DFT results

According to GGA-PBEsol, bcc tantalum (P = 4 GPa) has a volume of 17.4 Å³/atom. Experimentally, Ta (Im-3m) at ambient pressure has a volume of 18.01 Å³/atom (diffraction).
According to r²SCAN, hexagonal diamond silicon (P63/mmc) (ε_[0001] = +2.4%, uniaxial) has a lattice constant a of 3.817 Å, a lattice constant c of 6.488 Å, a density of 2.278 g/cm³, a mean distance to the nearest neighbour of 2.357 Å, a shortest distance from Si to its first shell of neighbours of 2.357 Å and a longest distance from Si to its first shell of neighbours of 2.408 Å. When unstrained Si (diamond cubic, Fd-3m) is measured, the density is 2329 kg/m³ (298 K). When unstrained Si (δ, hP4, P63/mmc) is measured, a = 3.8, c = 6.28 Å (metastable, decompressed from β-Si).
At the GGA-PBEsol level, tetragonal dihafnium nitride (P42/mnm) ((110) in-plane biaxial strain of +1.2%) shows a density of states within about 0.2 eV of the Fermi level of 0.426 states/eV per atom, an energy relative to the unstrained cell of 5.811 meV/atom and a mean in-plane stress, positive in tension of 5.172 GPa.
At the PBE+rVV10L level, cubic molybdenum (Im-3m) (P = 5 GPa) shows a volume of 15.4 Å³/atom. When Mo (Im-3m) at ambient pressure is measured, the volume is 15.59 Å³/atom (diffraction).
According to GGA-PBEsol, trigonal indium oxide (P3121) ((11-20) in-plane biaxial strain of -0.5%) (remark: doubtful: the gap is so narrow that the bands may be inverted) has an electron effective mass of 0.13 m_e. When unstrained In2O3 (Ia-3) is measured, the electron mass is 0.3 m_e (crystalline).
At the r²SCAN level, bcc vanadium shows a volume of 13.3 Å³/atom. As measured, V (Im-3m) has a volume of 13.82 Å³/atom (diffraction).
According to GGA-PBEsol, Heusler AlRu2Nb (P = 4.5 GPa) has a volume of 14.1 Å³/atom. Experiment gives AlRu2Nb (Fm-3m) at ambient pressure a volume of 14.43 Å³/atom (diffraction).
At the LDA level, tetragonal Bi2SnTe4 (I-4m2) shows a volume of 33.6 Å³/atom.
At the PW91 level, rock-salt SnTe (Fm-3m) (at 1 GPa) shows a volume of 31.9 Å³/atom. Experimentally, SnTe (Fm-3m) at ambient pressure has a volume of 31.11 Å³/atom (diffraction).
According to LDA, zinc-blende ZnS ((111) in-plane biaxial strain of -1%) has a volume of 18.5 Å³/atom. In the lab, unstrained ZnS (F-43m) shows a volume of 19.84 Å³/atom (diffraction).
According to GGA-PBEsol, tetragonal Mg2Co3Fe3C2 (P4mm) has a density of states within about 0.2 eV of the Fermi level of 0.721 states/eV per atom, a spin polarisation near the Fermi level of -68.29 % and a largest spin moment on one atom of 1.420 μB.
According to GGA-PBE, trigonal ordered Sn0.125Ge0.875 (P3m1) has a formation energy of 0.04 eV/atom.
According to PBE+D4, monoclinic BiCuCl4 (C2/m) has a formation energy of -0.79 eV/atom.
At the GGA-PBE level, rhombohedral ZrFe3Cs2F12 (R-3m) shows a formation energy of -2.64 eV/atom.
According to PBE+D3(BJ), cubic magnesium telluride (F-43m) has a volume of 32.9 Å³/atom. Measurements on MgTe (P63mc) find a volume of 33.00 Å³/atom (diffraction).
At the GGA-PBEsol level, tetragonal Al2CuNi2Ir (P-4m2) shows a volume of 14.9 Å³/atom.